Calculated properties

Q: What does DFT (PBEsol) give for Sr2Cu2O5 [Pbam] (+1.2% uniaxial strain along [100])?
A: The density of states within about 0.4 eV of the Fermi level is 0.558 states/eV per atom, the energy relative to the unstrained cell is 0.715 meV/atom and the uniaxial stress, positive in tension is 1.577 GPa.

Q: What does DFT (r2SCAN) give for NbW₂ [Fd3̄m, #227]?
A: The density of states within about 0.2 eV of the Fermi level is 1.001 states/eV per atom, the shear modulus (Hill average) is 83.72 GPa, the Young's modulus (Hill average) is 226.6 GPa, the elastic constant C11 is 341.2 GPa, the elastic constant C12 is 216.5 GPa and the elastic constant C44 is 102.0 GPa.

Task: estimate the LAK result for BiIn₄P₂Sb [Pm, #6] (Pm order with 50% unlike pairs) (remark: doubtful: it includes the strain energy of another functional's geometry).
Answer: energy relative to the Pmm2 order 0.571 meV/atom

Task: estimate the hybrid DFT (HSE06) result for B2 RuGa [Pm-3m].
Answer: volume 13.4 Å³ per atom
In experiments on it, the volume is 13.64 Å³/atom (diffraction).

Task: estimate the optPBE-vdW result for Br₂Cl₂MgRb₂ [I4/mmm, #139].
Answer: bulk modulus 22 GPa

Q: What does DFT (r2SCAN) give for CrHf₂N₄Nb [C2/m, #12] (on the lattice of CrTi2NbN4)?
A: The density of states within about 0.2 eV of the Fermi level is 0.338 states/eV per atom, the spin polarisation near the Fermi level is 11.66 % and the largest spin moment on one atom is 2.157 μB.

Q: What does hybrid DFT (HSE06) give for Cd2Hg2SeTe3 [Amm2]?
A: The computed band gap is 0.41 eV.

Q: What does HSE06@PBE give for zinc-blende aluminum arsenide [F4̄3m, #216] (-3% biaxial strain in the (001) plane, other dimensions held)?
A: The computed band gap is 1.89 eV.
Experimentally, unstrained AlAs (F-43m) has a band gap of 2.16 eV.

Task: estimate the BEEF-vdW result for LuAgS2 [I41md].
Answer: hole mass (harmonic mean over directions) 0.577 m_e

Task: estimate the DFT (r2SCAN) result for BiInSn [Pnma, #62] (+1% biaxial strain in the (010) plane).
Answer: longest distance from Bi to its first shell of neighbours 3.946 Å

Q: What does DFT (PBEsol) give for CrPd₆Rh [P4/mmm, #123] (-3% biaxial strain in the (110) plane) (remark: doubtful)?
A: The density of states within about 0.4 eV of the Fermi level is 1.423 states/eV per atom, the largest spin moment on one atom is 2.645 μB, the energy relative to the unstrained cell is 19.19 meV/atom and the mean in-plane stress, positive in tension is -7.819 GPa.

Task: estimate the TM result for CoNiInSb [Pmn21].
Answer: computed band gap 0.00 eV

Q: What does r²SCAN+D3(BJ) give for Al₂Se₄Te [C2/m, #12] (on the lattice of Ga2TeSe4)?
A: The hole mass (harmonic mean over directions) is 0.691 m_e.

Q: What does DFT (PBEsol) give for Mn3Fe2Pt [P3m1] (remark: not the ground state; doubtful)?
A: The elastic constant C13 is 88.09 GPa, the elastic constant C33 is 437.7 GPa, the elastic constant C44 is 109.5 GPa, the largest spin moment on one atom is 1.581 μB, the Poisson's ratio (Hill average) is 0.242 and the longitudinal speed of sound in a polycrystal is 5.971 km/s.

Task: estimate the hybrid DFT (HSE06) result for CaSrTe₄ [P4/nbm, #125] (+1.6% uniaxial strain along [110], other dimensions held).
Answer: mean distance to the nearest neighbour 2.981 Å, shortest distance from Ca to its first shell of neighbours 3.331 Å and longest distance from Ca to its first shell of neighbours 3.352 Å

Task: estimate the r²SCAN+D4 result for C₂₂H₁₂S₂ [P2₁, #4] (at 4 GPa).
Answer: volume 8.6 Å³ per atom
In the lab, C22H12S2 (P21) at ambient pressure shows a volume of 10.66 Å³/atom (293 K, diffraction).

Q: What does DFT (r2SCAN) give for hexagonal Ge₃Mn₅ (-1.2% biaxial strain in the (0001) plane)?
A: The density of states within about 0.4 eV of the Fermi level is 0.413 states/eV per atom, the spin polarisation near the Fermi level is -24.26 % and the largest spin moment on one atom is 3.358 μB.
Measurements on unstrained Ge3Mn5 (hexagonal D8_8 Mn5Si3-type, P63/mcm) find an ordered moment of 2.6 μB (for Mn, magnetometry).

Q: What does DFT (r2SCAN) give for C₂NbTa [Cm, #8]?
A: The formation energy is -0.72 eV per atom.

Q: What does PBEsol+D3 give for orthorhombic silicon disulfide (-4.5% biaxial strain in the (010) plane) (remark: doubtful: it relaxed to a cell whose proportions differ from the given one's by over 8%)?
A: The volume is 21.9 Å³ per atom.
In the lab, unstrained SiS2 (Ibam) shows a volume of 24.65 Å³/atom (diffraction).

Q: What does rSCAN give for As₄IrRh₃Zr₄ [P4̄3m, #215] (remark: doubtful: it includes the strain energy of another functional's geometry)?
A: The formation energy is -1.13 eV per atom.

Task: estimate the hybrid DFT (HSE06) result for Au₇Cu [Fmmm, #69].
Answer: computed band gap 0.00 eV

Q: What does hybrid DFT (HSE06) give for HgMg₂S₄Zn [I4̄2m, #121] (+1.5% shear strain between [100] and [001])?
A: The mean distance to the nearest neighbour is 2.404 Å, the shortest distance from Hg to its first shell of neighbours is 2.565 Å and the longest distance from Hg to its first shell of neighbours is 2.566 Å.

Q: What does vdW-DF-C09 give for CaO₈Rb₂Se₂ [R3̄m, #166] (-1.5% biaxial strain in the (0001) plane)?
A: The hole mass (harmonic mean over directions) is 5.138 m_e.

Task: estimate the hybrid DFT (HSE06) result for TaMo2O8 [P-3m1].
Answer: density of states within about 0.4 eV of the Fermi level 0.220 states/eV per atom